Simulation summary

With r²SCAN, we obtain for monoclinic Ti₆Ni₂N (C2/m) an atomic volume of 14.0 Å³/atom.
With HSE, we obtain for orthorhombic zinc tin nitride (Pmc2₁) a computed E_gap of 1.30 eV.
With r²SCAN, we obtain for monoclinic Li₄Fe₃Cr₃Sb₂O₁₆ (Cm) (remark: the magnetic order is undecided) a maximum magnetic moment on an individual atom of 3.83 μ_B, a magnetization of 0.00 T and a FM stabilisation energy against the most favourable competing order of -67 meV per magnetic atom.
With r²SCAN, we obtain for cubic LuRu (Pm3̄m) (remark: with most of the surface rearranged) a Wulff shape elongation of 1, a degree of flatness of the equilibrium particle shape of 1, a fractional area of the dominant set of symmetry-equivalent faces on the Wulff polyhedron of 85 %, a mean surface energy of the equilibrium morphology of 1.799 J m⁻², an E_form (5 nm NP) of -0.193 eV atom⁻¹ and a sphericity of the Wulff shape of 0.96.
With r²SCAN, we obtain for triclinic silver ditungstate (P1̄) a ΔHf of -1.75 eV atom⁻¹.
Calculations on trigonal palladium ditelluride (P3̄m1) with r²SCAN+rVV10 yield an atomic volume of 24.5 Å³/atom. Measurements on PdTe2 (P-3m1) find a volume of 23.90 Å³/atom (113 K, diffraction).
Calculations on the (411) face of tetragonal HgAs₂ (I4₁22) with r²SCAN+D4 yield an E_surf of 0.43 J m⁻².
With r²SCAN+rVV10, against HSE06's band edges, we obtain for Hᵢ in cubic Lu₂MgSe₄ (Fd3̄m) an E_f(H_i⁺, EF = E_VBM) of 0.56 eV.
With r²SCAN, we obtain for the (110) surface of Ta2MoIr (Fm-3m) a work function of 4.73 eV.
Calculations on a dilute B impurity in orthorhombic Ti₂PtN (Cmcm) with r²SCAN yield an enthalpy of solution of B substituting for N of 0.23 eV, an enthalpy of solution of B substituting for N at the solubility limit of 1.43 eV and a volume change per B atom substituting for N of 4.3 Å³.
With r²SCAN, we obtain for the (101̄3) face of hexagonal BaPtZn (P6₃/mmc) an E_surf of 0.67 J m⁻².
With r²SCAN, we obtain for orthorhombic BaNi₁₀P₆ (Pnma) a ΔHf of -0.68 eV atom⁻¹.